Crystal, Space group, System, Method, Remark, Maximum zone-center phonon frequency (no LO-TO splitting) [cm⁻¹], expt.
Heusler VFe2Al, -, "-4.5% [001] uniaxial strain, lateral dimensions fixed", r2SCAN, without LO-TO splitting, 442, -
In6PAs5, "P3m1, trigonal", -2.4% (0001) biaxial strain, GFN1-xTB (tight binding), without LO-TO splitting, 345, -
CsCu2Br3, "Cmcm, orthorhombic", -1.2% (001) biaxial strain, PBE, without LO-TO splitting, 200, -
ZrAgZnC2, "I-4m2, tetragonal", under an applied pressure of 6 GPa, PBE, without LO-TO splitting, 663, -
hexagonal boron nitride, -, +2% (0001) biaxial strain, rev-vdW-DF2, without LO-TO splitting, 1239, "unstrained BN (hexagonal layered (h-BN), P63/mmc): highest zone-centre phonon 1365 cm⁻¹ (powder, Raman spectroscopy)"
alpha-lithium iodate, -, +1% (0001) biaxial strain, PBE, without LO-TO splitting, 766, "unstrained LiIO3 (P63): highest zone-centre phonon 848 cm⁻¹ (single crystal, E1 polar mode, Raman)"
AuIn, "P4/mmm, tetragonal", -, revPBE+D3(BJ), without LO-TO splitting, 110, -
SnZrS2Te2, "P-6m2, hexagonal", -, rVV10, without LO-TO splitting, 295, -
Sc2InAlN4, "C2/m, monoclinic", uniaxial strain ∥ [100]: +1.6%, PBE, without LO-TO splitting, 632, -
wurtzite zinc(II) oxide, "P63mc, hexagonal", -, Tersoff (force field), without LO-TO splitting, 662, "highest zone-centre phonon 551.7 cm⁻¹ (single crystal, 10 K, inelastic neutron scattering)"
SnC, R-3m, -, PBE, without LO-TO splitting, 801, -
Ta2Mo2O11, "R-3m, rhombohedral", under an applied pressure of 8 GPa, MACE-MPA-0+D3(BJ) (machine-learned potential), without LO-TO splitting, 1059, -
wurtzite indium(III) arsenide, "P63mc, hexagonal", -, SevenNet-l3i5 (machine-learned potential), without LO-TO splitting, 202, "InAs (P63mc): highest zone-centre phonon 217.2 cm⁻¹ (nanostructure, 78 K, Raman scattering)"
zinc-blende cadmium(II) telluride, -, uniaxial strain ∥ [001]: +2.4%, PBE+D3(BJ), without LO-TO splitting, 142, unstrained CdTe (F-43m): highest zone-centre phonon 141 cm⁻¹ (Raman scattering)
AgCuAl2, "Pmmm, orthorhombic", at the lattice parameters of AgCuIn2, PBEsol, without LO-TO splitting, 207, -
α-trilithium antimonide, -, -, PBE, without LO-TO splitting, 419, -
Sr2HfTiO6, "Pmm2, orthorhombic", -, PBEsol, without LO-TO splitting, 777, -
Co2InSb, P21, -, PET-OMat-S (machine-learned potential), without LO-TO splitting, 235, -
GaNbO4, I-4m2, -, MACE-MPA-0 (machine-learned potential), without LO-TO splitting, 621, -
Ti2SeTe3, P3m1, -, rev-vdW-DF2, without LO-TO splitting, 278, -
VWN2, "P-3m1, trigonal", -, PBEsol, without LO-TO splitting, 637, -
Ti4S5Se3, "P3m1, trigonal", -, GFN1-xTB (tight binding), doubtful: it relaxed to a cell whose proportions differ from the given one's by over 8%; without LO-TO splitting, 344, -
CoAg, "P63/mmc, hexagonal", -, PBEsol, without LO-TO splitting, 233, -
2H delafossite copper(I) aluminate, -, -, PBE+D3(BJ)+U, without LO-TO splitting, 835, "CuAlO2 (rhombohedral delafossite, R-3m): highest zone-centre phonon 767.2 cm⁻¹ (Raman spectroscopy)"
RuAl2, "I4/mmm, tetragonal", -, revPBE, without LO-TO splitting, 428, -
HfTaSi4, "F222, orthorhombic", -, PET-OMat-S (machine-learned potential), without LO-TO splitting, 390, -
Li2TaSbO6, "P4/m, tetragonal", -, PET-OMAD-S (machine-learned potential), without LO-TO splitting, 849, -
TiBiFe2O6, "R3, rhombohedral", -, MACE-MPA-0 (machine-learned potential), without LO-TO splitting, 609, -
InSb3Se2Te4, "Cm, monoclinic", -, PET-MAD-S 1.6 (machine-learned potential), without LO-TO splitting, 188, -
TlAuSnF6, "P3m1, trigonal", -, PBE, without LO-TO splitting, 525, -
dipotassium trisulfide (K2S3), "Cmc21, orthorhombic", "+3% biaxial strain parallel to (001), zero out-of-plane strain", r2SCAN+D3(BJ)-ATM, without LO-TO splitting, 460, -
NaBi2, "Fd-3m, cubic", -, PET-OMAD-S (machine-learned potential), without LO-TO splitting, 116, -